Simulation summary

Formula  Symmetry  Functional  Remark  Result  observed
BaSnV₂O₈  P-3  r2SCAN meta-GGA  -  calculated smallest valence-to-conduction band separation at the same k-point 3.90 eV; calculated Eg^SOC 3.78 eV  -
Cs4Sr3Br10  I4/mmm  HSE06 hybrid DFT  -  calculated smallest valence-to-conduction band separation at the same k-point 5.59 eV; calculated Eg^SOC 5.35 eV  -
NaTlIn2Br8  R32  r2SCAN+rVV10  -  calculated smallest valence-to-conduction band separation at the same k-point 3.41 eV; calculated Eg^SOC 3.25 eV  -
CaCuP  I41md  HSE06 hybrid DFT  -  calculated smallest valence-to-conduction band separation at the same k-point 0.81 eV; calculated Eg^SOC 0.09 eV; calculated smallest same-k valence-to-conduction gap with SOC 0.80 eV  CaCuP (hexagonal, planar Cu-P sheets, P63/mmc): band gap 0.9 eV (film, optical transmission and reflection)
Cu₂TiF₈  C2/m  HSE06 hybrid DFT  -  calculated smallest valence-to-conduction band separation at the same k-point 4.23 eV  -
CuMn(PO4)2  P21/m  HSE06 hybrid DFT  -  calculated smallest valence-to-conduction band separation at the same k-point 0.51 eV  -
HgZr₂I₄  C2/m  HSE06 hybrid DFT  -  calculated smallest valence-to-conduction band separation at the same k-point 0.81 eV; calculated Eg^SOC 0.69 eV; calculated smallest same-k valence-to-conduction gap with SOC 0.80 eV  -
K₃Fe₅(PO₄)₆  C2/c  HSE06 hybrid DFT  -  calculated smallest valence-to-conduction band separation at the same k-point 3.36 eV  -
ordered CdTe₀.₂S₀.₈  P3m1  HSE06 hybrid DFT  -  calculated smallest valence-to-conduction band separation at the same k-point 0.56 eV; calculated Eg^SOC 0.25 eV; calculated smallest same-k valence-to-conduction gap with SOC 0.25 eV  CdTe0.2S0.8 (alloy, wurtzite, P63mc): optical gap 2.0 eV (film, direct allowed transition, optical transmission)
MgGa₂Br₈  C2/m  HSE06 hybrid DFT  -  calculated smallest valence-to-conduction band separation at the same k-point 4.26 eV; calculated Eg^SOC 4.10 eV; calculated smallest same-k valence-to-conduction gap with SOC 4.10 eV  -
K3Sm2YSe6  C2/m  HSE06 hybrid DFT  4f levels left out  calculated smallest valence-to-conduction band separation at the same k-point 3.16 eV  -
Cs₂PdF₄  P4/mmm  HSE06 hybrid DFT  -  calculated smallest valence-to-conduction band separation at the same k-point 4.08 eV; calculated Eg^SOC 4.02 eV  -
Tl₂CoBr₄  P2₁/m  HSE06 hybrid DFT  -  calculated smallest valence-to-conduction band separation at the same k-point 3.71 eV; calculated Eg^SOC 3.54 eV  -
Sr5Cu2O8  I4/mmm  HSE06 hybrid DFT  -  calculated smallest valence-to-conduction band separation at the same k-point 2.03 eV; calculated Eg^SOC 2.04 eV  -
Fr2(OH)Br  P21/m  HSE06 hybrid DFT  -  calculated smallest valence-to-conduction band separation at the same k-point 4.60 eV; calculated Eg^SOC 4.24 eV; calculated smallest same-k valence-to-conduction gap with SOC 4.43 eV  -
CaAg₂ZrF₈  I-4  HSE06 hybrid DFT  -  calculated smallest valence-to-conduction band separation at the same k-point 4.37 eV; calculated Eg^SOC 4.31 eV  -
KAgZnCl₅  C2/c  r2SCAN+rVV10  -  calculated smallest valence-to-conduction band separation at the same k-point 0.32 eV  -
CdCON2H4Cl2  P-1  GW (G₀W₀@r2SCAN)  -  calculated smallest valence-to-conduction band separation at the same k-point 6.63 eV; quasiparticle weight at the valence band maximum 0.80; Z factor at the conduction band edge 0.85; calculated Eg^SOC 6.55 eV; calculated smallest same-k valence-to-conduction gap with SOC 6.63 eV  -
ordered Rb₀.₅K₀.₅VBr₄  R-3  r2SCAN+U+rVV10  -  calculated smallest valence-to-conduction band separation at the same k-point 2.07 eV  -
TlPbNpCl6  P-31c  HSE06 hybrid DFT  -  calculated smallest valence-to-conduction band separation at the same k-point 3.70 eV  -
Cs2MnVSe4  Fddd  HSE06 hybrid DFT  -  calculated smallest valence-to-conduction band separation at the same k-point 2.18 eV  -
C4H6ClLiN2  Pca21  HSE06 hybrid DFT  -  calculated smallest valence-to-conduction band separation at the same k-point 6.15 eV; calculated Eg^SOC 6.15 eV  -
KBeCrS₃  Cmcm  HSE06 hybrid DFT  -  calculated smallest valence-to-conduction band separation at the same k-point 2.42 eV  -
RbLiReBr₆  P-31c  HSE06 hybrid DFT  -  calculated smallest valence-to-conduction band separation at the same k-point 2.85 eV  -
Na₃Ca₂SbS₆  C2/m  HSE06 hybrid DFT  -  calculated smallest valence-to-conduction band separation at the same k-point 1.94 eV; calculated Eg^SOC 1.90 eV; calculated smallest same-k valence-to-conduction gap with SOC 1.90 eV  -
HgHfS₂  R3m  r2SCAN+rVV10  -  calculated smallest valence-to-conduction band separation at the same k-point 0.57 eV; calculated Eg^SOC 0.29 eV  -
CH₇N₅O₃  P-1  HSE06 hybrid DFT  -  calculated smallest valence-to-conduction band separation at the same k-point 5.32 eV; calculated Eg^SOC 5.20 eV  -
TiSb(PO₄)₃  R3c  HSE06 hybrid DFT  -  calculated smallest valence-to-conduction band separation at the same k-point 4.52 eV; calculated Eg^SOC 4.53 eV; calculated smallest same-k valence-to-conduction gap with SOC 4.53 eV  -
C₁₂H₁₇N₃O₂S  Pc  HSE06 hybrid DFT  -  calculated smallest valence-to-conduction band separation at the same k-point 4.46 eV; calculated Eg^SOC 4.46 eV  -
La₂VN₃  Immm  HSE06 hybrid DFT  -  calculated smallest valence-to-conduction band separation at the same k-point 0.48 eV  -
NaSbCl₂F₄  P4₂/m  HSE06 hybrid DFT  -  calculated smallest valence-to-conduction band separation at the same k-point 5.27 eV; calculated Eg^SOC 5.08 eV; calculated smallest same-k valence-to-conduction gap with SOC 5.26 eV  -
Sr₂CaTi₃O₉  Fmm2  HSE06 hybrid DFT  -  calculated smallest valence-to-conduction band separation at the same k-point 3.58 eV; calculated Eg^SOC 3.58 eV  -